Simulation summary

Pb2SnCd2Se5 (space group R3m) was studied in PW91, where its calculated Eg (direct) equals 0.453 eV.

Within DFT (LDA), ordered MoS1.25Se0.75 (space group Pm) (-2.4% isotropic strain within the (001) plane) is found to have a calculated Eg (direct) of 1.104 eV.

Ag4SiCO6 (space group C2) was studied in DFT-PBEsol, where its calculated Eg (direct) equals 0.789 eV.

cubic CsPbBr3 (pressurized to 0.5 GPa) was studied in DFT-PBE, where its calculated Eg (direct) equals 1.704 eV.

Within GLLB-SC, TiO2(B) (space group C2/m) (+1.2% biaxial strain in the (010) plane) is found to have a calculated Eg (direct) of 5.189 eV. In the lab, unstrained TiO2 (anatase, I41/amd) shows a smallest direct gap of 3.98 eV (experiment quoted from earlier work).

ordered Sc0.5In0.5N (space group P4/mmm) was studied in GW (G0W0@PBE), where its calculated Eg (direct) equals 1.479 eV.

Within r2SCAN+rVV10, ScBi2SbSe6 (space group R3m) is found to have a calculated Eg (direct) of 0.619 eV.

ordered GaP0.5As0.25Sb0.25 (space group I-4) (+1.6% isotropic strain within the (110) plane) was studied in DFT-PBE, where its calculated Eg (direct) equals 0.587 eV.

Within PBE0, Ga3PAsSb (space group P3m1) is found to have a calculated Eg (direct) of 1.111 eV.

Ge2SiN4 (space group Cc) (-0.75% isotropic strain within the (001) plane) was studied in PBE0@PBE, where its calculated Eg (direct) equals 5.089 eV.

Within DFT-PBE, PbTaSbO6 (space group F-43m) is found to have a calculated Eg (direct) of 1.886 eV.

Within r2SCAN+SOC, zinc-blende SiGe (space group F-43m) is found to have a calculated Eg (direct) of 2.320 eV.